Calculated properties

With DFT (r2SCAN), we obtain for TaNS (R-3m) a V/N of 16.1 Å³/atom.

With DFT (r2SCAN), we obtain for Hf3TaC4 (R-3m) a V/N of 12.1 Å³/atom.

With DFT (r2SCAN), we obtain for elpasolite YNaCs2I6 a V/N of 46.1 Å³/atom.

Calculations on Cr5O12 (R-3) with r²SCAN+U yield a V/N of 14.6 Å³/atom.

Calculations on Nb2NSe2 (P-3m1, trigonal) with r²SCAN+D4 yield a V/N of 17.5 Å³/atom.

Calculations on GaRuMoV (F-43m, cubic) with DFT-PBEsol yield a V/N of 13.8 Å³/atom.

With r²SCAN+rVV10, we obtain for Ag4BrF2 (P4/mmm) a V/N of 17.6 Å³/atom.

Calculations on YNa5O4 (Immm, orthorhombic) with DFT (r2SCAN) yield a V/N of 14.2 Å³/atom.

Calculations on Pd2TiMg (Fm-3m, cubic) with DFT (r2SCAN) yield a V/N of 15.6 Å³/atom.

With DFT (r2SCAN), we obtain for NbCsTeBr4 (Imm2, orthorhombic) a V/N of 38.8 Å³/atom.

Calculations on Os2BaP2 (I4/mmm, tetragonal) with optB86b-vdW yield a V/N of 19.9 Å³/atom.

With DFT (r2SCAN), we obtain for AlAcSi (I41md, tetragonal) a V/N of 25.1 Å³/atom.

Calculations on IrGeAs (Pmn21, orthorhombic) with DFT (r2SCAN) yield a V/N of 17.1 Å³/atom.

With r²SCAN+rVV10, we obtain for Y6WO12 (R-3) a V/N of 13.4 Å³/atom. Experimentally, it has a volume of 13.48 Å³/atom (diffraction).

Calculations on Na3Ga5S6 (C2/m) with DFT (r2SCAN) yield a V/N of 21.6 Å³/atom.

With r²SCAN+rVV10, we obtain for AuBaH (P4/nmm, tetragonal) a V/N of 23.6 Å³/atom.